First-principles data

Compound  Symmetry  Case  Method  Remark  Result  expt.
SnSe2O6  No. 14  (100) in-plane biaxial strain of -1.2%  DFT (PBEsol)  -  V/N 14.8 A^3/atom  -
SnSi4Ge2C  No. 6  (001) in-plane biaxial strain of +2%  hybrid DFT (HSE06)  -  D(E) averaged from about 0.2 eV below to about 0.2 eV above EF 0.064 states/eV per atom; elastic strain energy 9.282 meV atom⁻¹; mean in-plane stress σ∥ (positive = tensile) 3.733 GPa  -
ordered GaP0.25As0.75  No. 156  -  DFT (PBEsol)  -  calculated band-gap energy 0.64 eV  GaP0.25As0.75 (alloy, F-43m): band gap 1.72 eV (film, photoluminescence)
Ga4BSb5  No. 119  -  DFT (PBEsol)  -  polycrystalline shear modulus in the Voigt-Reuss-Hill approximation 33.34 GPa; VRH-averaged elastic modulus E 83.97 GPa; stiffness matrix element C11 102.5 GPa; stiffness matrix element C12 30.29 GPa; stiffness matrix element C13 40.97 GPa; stiffness matrix element C33 93.71 GPa  -
ZrVN  No. 156  -  r2SCAN+SOC  -  D(E) averaged from about 0.2 eV below to about 0.2 eV above EF 0.470 states/eV per atom; Fermi velocity averaged over the Fermi surface 2.473 10⁵ m/s  -
n = 3 Ruddlesden–Popper Sr4Ti3O10  -  -  LC-ωPBE+SOC  -  calculated Eg^dir 8.845 eV  -
Ti2Se  No. 194  (0001) in-plane biaxial strain of -1.2%  OFR2  -  calculated band-gap energy 0.00 eV  -
HfNi2Si2  No. 139  -  SG4  -  V/N 13.2 A^3/atom  -
Be3HgZn2Te6  No. 156  -  DFT (r2SCAN)  -  conduction-band effective mass 0.38 m₀  -
ScRhS  F-43m  -  RPA@r2SCAN  -  E_f -1.06 eV/atom  -
BiNbO4 (bismuth niobate)  No. 36  -  DFT (r2SCAN)  -  unit cell dimension a 3.915 angstrom; b 15.10 angstrom; lattice parameter c 5.645 angstrom; D_calc 7.281 g/cm3; mean distance to the closest neighbouring atom 2.014 angstrom  BiNbO4 (phase not stated): density 7.297 g/cm³ (from XRD lattice parameters)
wurtzite ZnTe  P63mc  -0.75% uniaxial strain along [11-20]  hybrid DFT (HSE06)  -  calculated band-gap energy 2.23 eV  ZnTe (P63mc): band gap 2.3 eV (nanostructure, micro-photoluminescence of single nanowires at room temperature)
3R-copper aluminum oxide  -  (10-10) in-plane biaxial strain of +1.5%  DFT (r2SCAN)  -  V/N 10.1 A^3/atom  unstrained CuAlO2 (R-3m): volume 10.04 Å³/atom (diffraction)
Fr2AsOCl4F  No. 107  [001] axis strained uniaxially by -2.4%  DFT (PBEsol)  without LO-TO splitting  top zone-centre optical mode 836 cm^-1  -
KIO3 (potassium iodate)  No. 31  -  DFT (r2SCAN)  -  calculated band-gap energy 2.80 eV  KIO3 (P1): optical gap 4.02 eV (single crystal, 298 K, optical absorption edge)
AgNCO  No. 11  [100] axis strained uniaxially by -1.5%  rVV10  -  lowest zone-center optical phonon frequency (negative if imaginary) 38.04 cm^-1  -
CaNi  No. 194  -  DFT (PBEsol)  -  V/N 21.1 A^3/atom  -
Fe2Cu3  No. 139  -  hybrid DFT (HSE06)  -  D(E) averaged from about 0.2 eV below to about 0.2 eV above EF 0.366 states/eV per atom; DOS spin polarization near EF -35.82 %; maximum local spin moment 3.305 μB  -
Na2BaSrAs2  P-4m2  -  optB88-vdW  -  V/N 33.1 A^3/atom  -
TiAgZn  No. 187  -  hybrid DFT (HSE06)  -  calculated band-gap energy 0.00 eV  -
WMoRh6  P-6m2  -  hybrid DFT (HSE06)  -  calculated band-gap energy 0.00 eV  -
ZrNiZnAl  P-3m1  -  PET-OMat-S (machine-learned potential)  -  E_f -0.45 eV/atom  -
CuAlBr4  I-4  -  hybrid DFT (HSE06)  -  V/N 32.3 A^3/atom  CuAlBr4 (P-42c): volume 29.04 Å³/atom (293 K, diffraction)
GaPSSe3  No. 1  at the lattice parameters of GaAsSSe3  hybrid DFT (HSE06)  -  lowest zone-center optical phonon frequency (negative if imaginary) 53.88 cm^-1  -